[r²SCAN] Ca3Ga4C6 in P6/mmm: density = 3.75 g/cm³, formation energy with respect to competing phases = -2 meV atom⁻¹, cohesive energy (E_coh) = 5.23 eV/atom, D(EF) = 0.22 per eV per atom
[r²SCAN] (101̄0) hexagonal Ti₂GeN surface in P6₃/mmc: work function φ = 3.57 eV
[r²SCAN] Ta3Os in Pm-3n, (221) surface: specific surface energy = 3.25 J/m²
[r2SCAN+U] monoclinic Pb₂CrVO₇F in P2₁: mean atomic volume = 15.2 Å³ per atom
[TASK] orthorhombic AgHgZnInSeS₃ in P222₁: calculated min. direct gap minus Eg (TASK mGGA) = 0.00 eV
[r²SCAN] TaNiGa in P63/mmc: density = 12.16 g/cm³, formation energy with respect to competing phases = 78 meV atom⁻¹, cohesive energy (E_coh) = 5.47 eV/atom, D(EF) = 0.84 per eV per atom
[strained cells' levels (r2SCAN, without spin-orbit coupling)] cubic ordered Mg₀.₂₅Hg₀.₇₅Te in P4̄3m, temperature: 600, bands: hse06, carriers: holes, doping: 19: deformation potential constant for holes = 1.9 eV
[GGA-PBEsol] hexagonal TaCrGe in P6̄2m, wavelength: 633, thickness: 10: CIE 1976 colour parameter b* = -1, C* value in CIELAB colour space = 6, solar absorptance of a flat surface = 41 %, luminous transmittance in daylight (10 nm film) = 12 %, spectral width of the hyperbolic region = 0.00 eV, ΔR between polarizations at 633 nm = 1 points
[HSE] triclinic ordered W₀.₅Mo₀.₅S₄ in P1, carriers: holes (remark: or more): largest principal hole effective mass (HSE06) = 50 mₑ
[r²SCAN] cubic tantalum dioxybromide in Im3̄ (remark: without LO-TO splitting): ω_max(Γ) = 953 cm-1
[DD-RSH-CAM with spin-orbit coupling] rhombohedral ordered Ga₀.₅Al₀.₅F₃ in R3̄: offset of the lowest direct gap above the band gap calculated with DD-RSH-CAM = 0.00 eV
[r²SCAN] (2 1 0) orthorhombic SrCl₂F₄ surface in Fddd: specific surface energy = 0.24 J/m²
[r²SCAN] orthorhombic β-lithium metaaluminate: heat of formation = -2.96 eV/atom [observed: LiAlO2 (P41212): formation enthalpy -1190 kJ/mol (298 K, Kubaschewski's thermochemical tables)]
[the Boltzmann equation for a metal (r2SCAN, scaled by Ziman's formula, with PBEsol's spin-orbit correction)] Sc2BiSb in R-3m, spin-orbit: if heavy: r2SCAN Ziman electron-phonon resistivity at 77 K, SOC-corrected where applicable = 3.18 micro-ohm cm
[Boltzmann equation in PET-MAD, on a structure that the potential relaxed and DFT didn't] cubic Rb₃BiTe₃ in P2₁3, temperature: 300: average lattice thermal conductivity at 300 K from the Boltzmann transport equation with a machine-learned potential = 0.20 W/(m K), κL along the highest-κL direction (BTE, MLIP, 300 K) = 0.20 W/(m K), MLIP-BTE phonon thermal conductivity at 300 K, minimised over all directions = 0.20 W/(m K), max/min LTC anisotropy at 300 K (MLIP-BTE) = 1.00, mean phonon thermal conductivity κph at 300 K for isotopically pure material (Boltzmann transport, machine-learned force field) = 0.20 W/(m K), average phonon linewidth as a percentage of frequency at 300 K from a BTE calculation with a machine learning potential (MLP) = 5.27 %
[Boltzmann equation in r2SCAN] orthorhombic NaInSb₃As in Pnma, temperature: 300: average κL at 300 K (BTE, r2SCAN) = 0.84 W/(m K), r2SCAN BTE phonon thermal conductivity κph in the direction of poorest heat conduction at 300 K = 0.41 W/(m K), ratio of largest to smallest principal lattice thermal conductivity at 300 K from the phonon Boltzmann equation at the r²SCAN level = 4.19, average phonon linewidth-to-frequency ratio at 300 K from the Boltzmann transport equation with r2SCAN = 4.66 %, ratio of coherence conductivity κc to total lattice thermal conductivity κL at 300 K (BTE with the r2SCAN functional) = 13.93 %
[HSEsol] stannite Ag2CdGeSe4 in I-42m: calculated direct gap Eg^dir = 0.81 eV, density = 5.81 g/cm³, formation energy with respect to competing phases = 0 meV atom⁻¹
[Boltzmann equation in the hybrid HSE06, with Pt's mass set to 106.4] orthorhombic CuPtO₂ in Pmna, temperature: 300, mass of: Pt, mass: 106.4: mean frequency-normalised phonon broadening at 300 K from HSE06 Boltzmann transport with one element's atomic mass artificially changed = 0.52 %, wave-like tunneling fraction of κL at 300 K from the HSE06 Boltzmann transport equation with one element's atomic mass altered = 0.20 %, relative contribution of four-phonon processes to the scattering of heat-carrying modes at 300 K, from the HSE06 Boltzmann transport equation with the atomic mass of one element modified = 10.6 %, phonon mean free path at 50% cumulative lattice thermal conductivity at 300 K (BTE, HSE06, one element's mass changed) = 210.2 nm
[r2SCAN+rVV10] AgVP2Se6 in P1: maximum local magnetic moment = 1.84 Bohr magnetons, magnetization = 0.10 T [observed: AgVP2Se6 (C2): saturation moment per atom 0.15 μB (isothermal magnetization)]
[vdW-DF3-opt2] HgTc2O8 in P-3: mean atomic volume = 17.5 Å³ per atom
[r2SCAN+rVV10] (1 1 0) tetragonal CaCu₂Sn₂Te₄ surface in I4̄m2: specific surface energy = 0.41 J/m²
[r²SCAN] GaGe2Si4As in R3m: net magnetization = 0.00 μB/atom
[GGA-PBEsol] AgGaTe2 in I-42d, temperature: 300: κ_lat,c (300 K, BTE, PBEsol) = 2.47 W/(m K) [observed: thermal conductivity 1 W/(m K) (chalcopyrite, 300 K)]
[r²SCAN] rhombohedral lead titanium oxide in R3̄c: net magnetization = 0.00 μB/atom